Computed values

In experiments on GaAs (F-43m), the shear modulus is 46.6 GPa, the Young's modulus is 123 GPa, the C11 is 118.8 GPa (single crystal, 300 K), the C12 is 53.72 GPa (single crystal, 300 K), the C44 is 59.5 GPa (zinc blende, single crystal, 300 K) and the Poisson's ratio is 0.24. When zinc-blende GaAs (F-43m) is calculated with optB88-vdW, the VRH shear modulus G is 38.81 GPa, the modulus of elasticity (Hill average) is 95.21 GPa, the elastic tensor component C$_{11}$ is 94.40 GPa, the elastic tensor component C$_{12}$ is 39.92 GPa, the elastic tensor component C$_{44}$ is 49.19 GPa and the Poisson's ratio (Voigt–Reuss–Hill average) is 0.227.

When Ta3Nb3C5N (C2) is calculated with PET-OMat-S (machine-learned potential), the VRH shear modulus G is 135.9 GPa, the modulus of elasticity (Hill average) is 347.6 GPa, the highest Gamma-point phonon wavenumber of the calculated cell is 750.9 cm-1, the Poisson's ratio (Voigt–Reuss–Hill average) is 0.279, the polycrystalline longitudinal elastic wave velocity v$_l$ is 6.610 km/s and the polycrystalline transverse sound velocity is 3.659 km/s.

When orthorhombic Fe$_3$Pt$_4$Ni$_5$ (Pmmm, #47) is calculated with MACE-MPA-0 (machine-learned potential), the VRH shear modulus G is 93.49 GPa, the modulus of elasticity (Hill average) is 244.6 GPa and the Poisson's ratio (Voigt–Reuss–Hill average) is 0.308.

We ran PBE on HgZnSeTe (P3m1) and found that its VRH shear modulus G is 16.96 GPa, its modulus of elasticity (Hill average) is 44.89 GPa, its elastic tensor component C$_{11}$ is 64.82 GPa, its elastic tensor component C$_{12}$ is 33.01 GPa, its elastic tensor component C$_{13}$ is 25.90 GPa and its elastic tensor component C$_{33}$ is 82.83 GPa.

We ran PBE+D3(BJ) on trigonal GeSSe (P3m1, #156) and found that its VRH shear modulus G is 23.86 GPa, its modulus of elasticity (Hill average) is 59.82 GPa, its elastic tensor component C$_{11}$ is 134.1 GPa, its elastic tensor component C$_{12}$ is 42.66 GPa, its elastic tensor component C$_{13}$ is 15.34 GPa and its elastic tensor component C$_{33}$ is 35.06 GPa.

We ran SevenNet-l3i5 (machine-learned potential) on orthorhombic ordered Sn$_{0.5}$Si$_{0.25}$Ge$_{0.25}$O$_2$ (Immm, #71) and found that its VRH shear modulus G is 110.7 GPa, its modulus of elasticity (Hill average) is 281.8 GPa, its highest Gamma-point phonon wavenumber of the calculated cell is 775.0 cm-1 and its E$_{mix}$ (ref. SnGeO$_4$ and SnSiO$_4$, both Cmmm) is 5.242 meV atom⁻¹.

When rhombohedral ordered HfGe$_{1.5}$Si$_{0.5}$N$_4$ (R-3m, #166) is calculated with SevenNet-l3i5 (machine-learned potential), the VRH shear modulus G is 67.73 GPa, the modulus of elasticity (Hill average) is 184.4 GPa, the elastic tensor component C$_{11}$ is 339.6 GPa, the elastic tensor component C$_{12}$ is 182.8 GPa, the elastic tensor component C$_{13}$ is 149.4 GPa and the elastic tensor component C$_{33}$ is 353.9 GPa.

We ran SevenNet-l3i5 (machine-learned potential) on trigonal IrCuAl$_3$ (P3m1, #156) and found that its VRH shear modulus G is 46.33 GPa, its modulus of elasticity (Hill average) is 125.5 GPa, its elastic tensor component C$_{11}$ is 199.8 GPa, its elastic tensor component C$_{12}$ is 110.1 GPa, its elastic tensor component C$_{13}$ is 99.56 GPa and its elastic tensor component C$_{33}$ is 283.2 GPa.

When tetragonal FeCoNiAl (P4mm, #99) is calculated with EAM (force field), the VRH shear modulus G is 54.44 GPa, the modulus of elasticity (Hill average) is 143.4 GPa, the elastic tensor component C$_{11}$ is 162.4 GPa, the elastic tensor component C$_{12}$ is 120.9 GPa, the elastic tensor component C$_{13}$ is 110.5 GPa and the elastic tensor component C$_{33}$ is 165.1 GPa.

We ran MACE-MPA-0+D3(BJ) (machine-learned potential) on monoclinic TiSnSi$_8$C$_{10}$ (Pm, #6) and found that its VRH shear modulus G is 122.9 GPa, its modulus of elasticity (Hill average) is 306.4 GPa, its highest Gamma-point phonon wavenumber of the calculated cell is 838.7 cm-1 and its E$_{mix}$ (ref. SnSi$_4$C$_5$ and TiSi$_4$C$_5$, both R3m) is -14.90 meV atom⁻¹.

We ran PET-MAD-S 1.6+D3(BJ) (machine-learned potential) on monoclinic ordered BiSbSe$_{1.5}$Te$_{1.25}$S$_{0.25}$ (Pm, #6) and found that its VRH shear modulus G is 18.64 GPa, its modulus of elasticity (Hill average) is 46.88 GPa, its highest Gamma-point phonon wavenumber of the calculated cell is 221.5 cm-1, its E$_{mix}$ (ref. Bi$_2$Sb$_2$Se$_3$Te$_3$ and Bi$_2$Sb$_2$Se$_3$S$_3$, both R3m) is -4.671 meV atom⁻¹ and its Poisson's ratio (Voigt–Reuss–Hill average) is 0.258.

When cubic ordered Cd$_2$Sn$_{0.5}$Si$_{0.5}$O$_4$ (F-43m, #216) is calculated with SevenNet-l3i5 (machine-learned potential), the VRH shear modulus G is 32.48 GPa, the modulus of elasticity (Hill average) is 90.05 GPa, the highest Gamma-point phonon wavenumber of the calculated cell is 732.6 cm-1, the E$_{mix}$ (ref. Cd$_2$SnO$_4$ and Cd$_2$SiO$_4$, both Fd-3m) is 10.98 meV atom⁻¹, the Poisson's ratio (Voigt–Reuss–Hill average) is 0.386 and the polycrystalline longitudinal elastic wave velocity v$_l$ is 5.228 km/s.

We ran SevenNet-0+D3(BJ) (machine-learned potential) on Sn5ZnO6 (Pmm2) and found that its VRH shear modulus G is 14.71 GPa and its modulus of elasticity (Hill average) is 37.17 GPa.

When cubic YTh$_3$ (Pm-3m, #221) is calculated with PET-MAD-S 1.6 (machine-learned potential), the VRH shear modulus G is 23.36 GPa, the modulus of elasticity (Hill average) is 58.56 GPa, the highest Gamma-point phonon wavenumber of the calculated cell is 119.1 cm-1, the alloy formation energy referenced to the Fm-3m phases of thorium and yttrium is -14.09 meV atom⁻¹, the Poisson's ratio (Voigt–Reuss–Hill average) is 0.254 and the polycrystalline longitudinal elastic wave velocity v$_l$ is 2.627 km/s.

When cubic ordered Zn$_{0.25}$Cd$_{0.75}$O (P-43m, #215) is calculated with r2SCAN, the VRH shear modulus G is 20.24 GPa, the modulus of elasticity (Hill average) is 57.43 GPa, the E$_{mix}$ (ref. ZnO and CdO, both F-43m) is 12.76 meV atom⁻¹, the Poisson's ratio (Voigt–Reuss–Hill average) is 0.418, the polycrystalline longitudinal elastic wave velocity v$_l$ is 4.731 km/s and the polycrystalline transverse sound velocity is 1.772 km/s.

When orthorhombic Mo$_2$WO$_9$ (Cmmm, #65) is calculated with r2SCAN, the VRH shear modulus G is 115.3 GPa, the modulus of elasticity (Hill average) is 285.7 GPa, the highest Gamma-point phonon wavenumber of the calculated cell is 958.7 cm-1, the Poisson's ratio (Voigt–Reuss–Hill average) is 0.239, the polycrystalline longitudinal elastic wave velocity v$_l$ is 8.341 km/s and the polycrystalline transverse sound velocity is 4.888 km/s.

When Fe3Co5Pt2 (P4/mmm) is calculated with MACE-MPA-0 (machine-learned potential), the VRH shear modulus G is 86.21 GPa, the modulus of elasticity (Hill average) is 226.5 GPa, the elastic tensor component C$_{11}$ is 291.5 GPa, the elastic tensor component C$_{12}$ is 130.1 GPa, the elastic tensor component C$_{13}$ is 183.4 GPa and the elastic tensor component C$_{33}$ is 246.3 GPa.

When FeTeS (Pmn21) is calculated with MACE-MPA-0 (machine-learned potential) (remark: doubtful: it relaxed to a cell whose proportions differ from the given one's by over 8%), the VRH shear modulus G is 51.04 GPa, the modulus of elasticity (Hill average) is 125.6 GPa, the Poisson's ratio (Voigt–Reuss–Hill average) is 0.230, the polycrystalline longitudinal elastic wave velocity v$_l$ is 4.581 km/s, the polycrystalline transverse sound velocity is 2.711 km/s and the θ$_D$^el is 346.5 K.

We ran PET-OMAD-S (machine-learned potential) on orthorhombic ordered Al$_4$Sb$_{1.5}$As$_{1.5}$Bi (Fmm2, #42) and found that its VRH shear modulus G is 27.98 GPa, its modulus of elasticity (Hill average) is 71.44 GPa, its highest Gamma-point phonon wavenumber of the calculated cell is 344.4 cm-1, its E$_{mix}$ (ref. Al$_4$Sb$_3$Bi and Al$_4$As$_3$Bi, both P-4m2) is 13.96 meV atom⁻¹, its Poisson's ratio (Voigt–Reuss–Hill average) is 0.277 and its polycrystalline longitudinal elastic wave velocity v$_l$ is 4.410 km/s.

We ran PET-MAD-S 1.6 (machine-learned potential) on monoclinic HfScW$_2$VMo (Cm, #8) and found that its VRH shear modulus G is 71.44 GPa, its modulus of elasticity (Hill average) is 186.8 GPa, its highest Gamma-point phonon wavenumber of the calculated cell is 311.5 cm-1, its E$_{mix}$ (ref. HfScW$_2$Mo$_2$ and HfScW$_2$V$_2$, both Imm2) is -18.96 meV atom⁻¹, its Poisson's ratio (Voigt–Reuss–Hill average) is 0.307 and its polycrystalline longitudinal elastic wave velocity v$_l$ is 4.725 km/s.

When MgZnGe2O6 (R3) is calculated with rigid-ion Morse (force field), the VRH shear modulus G is 89.64 GPa, the modulus of elasticity (Hill average) is 232.3 GPa, the elastic tensor component C$_{11}$ is 383.3 GPa, the elastic tensor component C$_{12}$ is 147.9 GPa, the elastic tensor component C$_{13}$ is 88.76 GPa and the elastic tensor component C$_{33}$ is 308.9 GPa.

We ran PBEsol on cubic ordered GeTe$_{0.75}$S$_{0.25}$ (Pm-3m, #221) and found that its VRH shear modulus G is 45.90 GPa, its modulus of elasticity (Hill average) is 109.6 GPa, its highest Gamma-point phonon wavenumber of the calculated cell is 117.1 cm-1, its Poisson's ratio (Voigt–Reuss–Hill average) is 0.194, its polycrystalline longitudinal elastic wave velocity v$_l$ is 4.463 km/s and its polycrystalline transverse sound velocity is 2.749 km/s.

We ran PET-OMat-S (machine-learned potential) on tetragonal Na$_4$BaS$_2$I$_2$ (P4/mmm, #123) and found that its VRH shear modulus G is 8.35 GPa, its modulus of elasticity (Hill average) is 21.76 GPa, its elastic tensor component C$_{11}$ is 33.78 GPa, its elastic tensor component C$_{12}$ is 15.61 GPa, its elastic tensor component C$_{13}$ is 11.25 GPa and its elastic tensor component C$_{33}$ is 24.63 GPa.

We ran PET-MAD-S 1.6+D3(BJ) (machine-learned potential) on tetragonal YScInN$_3$ (I4mm, #107) and found that its VRH shear modulus G is 116.6 GPa, its modulus of elasticity (Hill average) is 287.3 GPa, its elastic tensor component C$_{11}$ is 349.1 GPa, its elastic tensor component C$_{12}$ is 75.90 GPa, its elastic tensor component C$_{13}$ is 116.9 GPa and its elastic tensor component C$_{33}$ is 290.4 GPa.

We ran PET-MAD-S 1.6 (machine-learned potential) on monoclinic ordered In$_{0.8}$Al$_{0.2}$As$_{0.4}$Sb$_{0.6}$ (Cm, #8) and found that its VRH shear modulus G is 23.17 GPa, its modulus of elasticity (Hill average) is 60.06 GPa, its Poisson's ratio (Voigt–Reuss–Hill average) is 0.296, its Vickers hardness (empirical model) is 3.498 GPa, its polycrystalline longitudinal elastic wave velocity v$_l$ is 3.864 km/s and its polycrystalline transverse sound velocity is 2.080 km/s.

Experimentally, Nb (Im-3m) has a shear modulus of 38 GPa (annealed), a Young's modulus of 103 GPa (wire), a C11 of 246 GPa (single crystal, 300 K), a C12 of 129.2 GPa (single crystal, 77 K, ultrasonic pulse-echo), a C44 of 29 GPa (bcc, single crystal, 300 K, adiabatic) and a Poisson's ratio of 0.4 (bcc, 298 K). We ran PBE on bcc Nb and found that its VRH shear modulus G is 28.22 GPa, its modulus of elasticity (Hill average) is 80.23 GPa, its elastic tensor component C$_{11}$ is 249.1 GPa, its elastic tensor component C$_{12}$ is 131.0 GPa, its elastic tensor component C$_{44}$ is 16.35 GPa and its Poisson's ratio (Voigt–Reuss–Hill average) is 0.421.

When tetragonal ordered CdTe$_{0.5}$Se$_{0.5}$ (P-4m2, #115) is calculated with PET-MAD-S 1.6+D3(BJ) (machine-learned potential), the VRH shear modulus G is 13.38 GPa, the modulus of elasticity (Hill average) is 36.44 GPa, the E$_{mix}$ (ref. CdTe and CdSe, both F-43m) is 13.73 meV atom⁻¹, the Poisson's ratio (Voigt–Reuss–Hill average) is 0.361, the polycrystalline longitudinal elastic wave velocity v$_l$ is 3.289 km/s and the polycrystalline transverse sound velocity is 1.532 km/s.

When Na3Li2ReO6 (C2) is calculated with SevenNet-0 (machine-learned potential), the VRH shear modulus G is 34.92 GPa, the modulus of elasticity (Hill average) is 88.01 GPa, the highest Gamma-point phonon wavenumber of the calculated cell is 755.9 cm-1, the E$_{mix}$ (ref. Na$_5$ReO$_6$ and Li$_5$ReO$_6$, both C2/m) is 16.18 meV atom⁻¹, the Poisson's ratio (Voigt–Reuss–Hill average) is 0.260 and the polycrystalline longitudinal elastic wave velocity v$_l$ is 4.890 km/s.

When monoclinic Rb$_2$KF$_3$ (C2/c, #15) is calculated with PET-MAD-S 1.6+D3(BJ) (machine-learned potential), the VRH shear modulus G is 16.24 GPa, the modulus of elasticity (Hill average) is 42.07 GPa, the highest Gamma-point phonon wavenumber of the calculated cell is 263.0 cm-1, the E$_{mix}$ (ref. KF and RbF, both Fm-3m) is 5.983 meV atom⁻¹, the Poisson's ratio (Voigt–Reuss–Hill average) is 0.296 and the polycrystalline longitudinal elastic wave velocity v$_l$ is 3.963 km/s.

We ran GFN1-xTB (tight binding) on tetragonal ordered Si$_{0.5}$Sn$_{0.25}$Ge$_{0.25}$ (P-4m2, #115) and found that its VRH shear modulus G is 29.39 GPa, its modulus of elasticity (Hill average) is 77.86 GPa, its E$_{mix}$ (ref. SiSn and SiGe, both F-43m) is -130.0 meV atom⁻¹, its Poisson's ratio (Voigt–Reuss–Hill average) is 0.325, its polycrystalline longitudinal elastic wave velocity v$_l$ is 5.242 km/s and its polycrystalline transverse sound velocity is 2.671 km/s.

When SiSn (Pmma) is calculated with GFN1-xTB (tight binding), the VRH shear modulus G is 22.62 GPa and the modulus of elasticity (Hill average) is 61.29 GPa.

When YScAl2O6 (R3) is calculated with SevenNet-l3i5 (machine-learned potential), the VRH shear modulus G is 81.86 GPa, the modulus of elasticity (Hill average) is 212.4 GPa, the highest Gamma-point phonon wavenumber of the calculated cell is 704.7 cm-1, the E$_{mix}$ (ref. ScAlO$_3$ and YAlO$_3$, both R32) is -12.73 meV atom⁻¹, the Poisson's ratio (Voigt–Reuss–Hill average) is 0.298 and the polycrystalline longitudinal elastic wave velocity v$_l$ is 8.107 km/s.